DFT-r2SCAN gives rhombohedral YScAl2N4 in R3m a calculated widest DOS gap near the Fermi level EF of 0.679 eV and a calculated ε(lowest unoccupied) − ε(highest occupied) of 0.679 eV.
DFT-PBEsol predicts that monoclinic Pb3Cd5S6Te2 in Cm has a calculated widest DOS gap near the Fermi level EF of 0.861 eV and a calculated ε(lowest unoccupied) − ε(highest occupied) of 0.861 eV.
DFT-HSE06 gives Ce substituting for Mo in scheelite-type SrMoO4 in I41/a (1 in 4) a calculated widest DOS gap near the Fermi level EF of 3.111 eV, a calculated ε(lowest unoccupied) − ε(highest occupied) of 1.095 eV, a total spin magnetic moment of the cell of 2 μB and a highest spin moment of any atom of 0.440 μB.
DFT-r2SCAN gives As substituting for O in delafossite YCuO2 in R-3m (1 in 14) a calculated widest DOS gap near the Fermi level EF of 1.770 eV and a calculated ε(lowest unoccupied) − ε(highest occupied) of 0.000 eV. Experiment gives undoped YCuO2 (phase not stated) an optical gap of 3.5 eV.
RS-DDH predicts that a W_Te center in α-TeO2 in P4_12_12 (1 out of 8) (remark: doubtful) has a calculated widest DOS gap near the Fermi level EF of 1.683 eV. When undoped TeO2 (α, P41212) is measured, the optical gap is 3.75 eV.
PBEsol0 gives a neutral Rb vacancy (7-fold site) in Rb2FeI4 in P21 (28-atom cell) (remark: doubtful) a calculated widest DOS gap near the Fermi level EF of 1.917 eV and a calculated ε(lowest unoccupied) − ε(highest occupied) of 1.917 eV.
DFT-HSE06 gives a S_O center in ilmenite LiNbO3 (1 out of 24) (remark: doubtful: the cell isn't fully relaxed) a calculated widest DOS gap near the Fermi level EF of 4.136 eV and a calculated ε(lowest unoccupied) − ε(highest occupied) of 4.136 eV. In the lab, undoped LiNbO3 (ferroelectric, R3c) shows an optical gap of 3.78 eV (direct, optical absorption).
DFT-HSE06 predicts that orthorhombic MgCd3S2Se2 in Fmm2 has a calculated widest DOS gap near the Fermi level EF of 2.217 eV and a calculated ε(lowest unoccupied) − ε(highest occupied) of 2.217 eV.
DFT-HSE06 predicts that a neutral Sn_Ge center (site 4 of 4) in orthorhombic ordered Sn0.125Si0.375Ge0.5 in Fmm2 (32-atom simulation cell) has a calculated widest DOS gap near the Fermi level EF of 0.965 eV and a calculated ε(lowest unoccupied) − ε(highest occupied) of 0.965 eV.
WC predicts that a neutral As_Tl center (next to 1 Ag, 1 As, 6 Se and 2 Tl) in triclinic AgTl2AsSe4 in P1 (32-atom simulation cell) has a calculated widest DOS gap near the Fermi level EF of 0.546 eV and a calculated ε(lowest unoccupied) − ε(highest occupied) of 0.546 eV.
DFT-r2SCAN gives a neutral Te interstitial in InGa3Te3S in P3m1 (32-atom cell) a calculated widest DOS gap near the Fermi level EF of 0.755 eV and a calculated ε(lowest unoccupied) − ε(highest occupied) of 0.755 eV.
DFT-r2SCAN gives a Sn_In center (next to 2 As and 2 P) in tetragonal In4AlPAs4 in I-4m2 (1 out of 12) a calculated widest DOS gap near the Fermi level EF of 0.490 eV and a calculated ε(lowest unoccupied) − ε(highest occupied) of 0.000 eV.
DD-r²SCANH gives a neutral Xe interstitial in CsSrBr3 in R-3 (30-atom cell) a calculated widest DOS gap near the Fermi level EF of 7.346 eV and a calculated ε(lowest unoccupied) − ε(highest occupied) of 7.346 eV.
TM gives Y3Al5O12 garnet a calculated widest DOS gap near the Fermi level EF of 4.465 eV and a calculated ε(lowest unoccupied) − ε(highest occupied) of 4.465 eV. Experiment gives Y3Al5O12 (Ia-3d) an optical gap of 6.2 eV (garnet, approximate, ultraviolet absorption).
DFT-PBEsol gives Sn3O4 in P21/c a calculated widest DOS gap near the Fermi level EF of 1.940 eV and a calculated ε(lowest unoccupied) − ε(highest occupied) of 1.940 eV. In experiments on Sn3O4 (P21/c), the band gap is 2.46 eV (powder, nanostructure, UV-vis diffuse reflectance).
HISS gives a neutral S interstitial in MgGd3AlS7 in P63 (24-atom cell) a calculated widest DOS gap near the Fermi level EF of 2.953 eV, a calculated ε(lowest unoccupied) − ε(highest occupied) of 2.953 eV, a total spin magnetic moment of the cell of 42 μB and a highest spin moment of any atom of 7.014 μB.
DFT-PBEsol gives a neutral V_As center (site 2 of 2) in monoclinic In5As3S3 in Pm (33-atom simulation cell) a calculated widest DOS gap near the Fermi level EF of 0.370 eV and a calculated ε(lowest unoccupied) − ε(highest occupied) of 0.000 eV.
DFT-HSE06 predicts that a Si_P center in a sheet of CrPO5 (1 out of 4) (remark: doubtful: differences from other cells or methods may come from unequal k-meshes, smearings or other settings) has a calculated widest DOS gap near the Fermi level EF of 0.823 eV, a calculated ε(lowest unoccupied) − ε(highest occupied) of 0.670 eV and a highest spin moment of any atom of 0.912 μB.
DFT-HSE06 predicts that scheelite-type BaWO4 in I41/a has a calculated widest DOS gap near the Fermi level EF of 6.416 eV and a calculated ε(lowest unoccupied) − ε(highest occupied) of 6.416 eV.
DFT (LDA) predicts that a two-dimensional structure of GaSe has a calculated widest DOS gap near the Fermi level EF of 1.798 eV and a calculated ε(lowest unoccupied) − ε(highest occupied) of 1.798 eV.
DFT-HSE06 predicts that a Ru_Hf center in tetragonal perovskite SrHfO3 (1 out of 6) (remark: doubtful) has a calculated widest DOS gap near the Fermi level EF of 1.320 eV. Experiment gives undoped SrHfO3 (cubic perovskite, Pm-3m) a band gap of 6.1 eV.
DD-r²SCANH predicts that a Fe_Zn center in zinc-blende ZnSe (1 out of 27) (remark: doubtful) has a calculated widest DOS gap near the Fermi level EF of 2.770 eV. As measured, undoped ZnSe (F-43m) has a band gap of 2.58 eV (298 K).
DFT-HSE06 predicts that a Se_Br center (site 2 of 2) in orthorhombic Cs5HBr4 in Fmmm (1 out of 12) (remark: doubtful: the cells may differ in a second way, such as a distortion that only some of them made, so their differences needn't come from the stated change) has a calculated widest DOS gap near the Fermi level EF of 2.758 eV.
DFT-r2SCAN gives F substituting for O (site 1 of 4) in K2ZnSi2O6 in C2221 (1 in 24) a calculated widest DOS gap near the Fermi level EF of 4.352 eV and a calculated ε(lowest unoccupied) − ε(highest occupied) of 0.000 eV.